Simulation summary

| compound | symmetry | case | measured | method | volume [Å^3/atom] |
|---|---|---|---|---|---|
| trigonal VNbCl6 | P-31m | - | - | r2SCAN+U+rVV10 | 24.5 |
| Ho4InS2 | Cmcm | - | - | r2SCAN+rVV10 | 24.2 |
| Al4HfO8 | C2/m | - | - | r²SCAN | 10.7 |
| hexagonal Pb3Zr5 | P63/mcm | - | volume 23.04 Å³/atom (diffraction) | r²SCAN | 23.6 |
| tetragonal Al4Fe3Mn | P4/mmm | nonmagnetic calculation | - | r²SCAN | 11.6 |
| Li3SrPd | I4mm | - | - | r²SCAN | 23.6 |
| monoclinic Mo2CuO7 | P2/c | - | - | r2SCAN+U+rVV10 | 14.8 |
| Nb2S | P4/nmm | - | - | r²SCAN | 17.6 |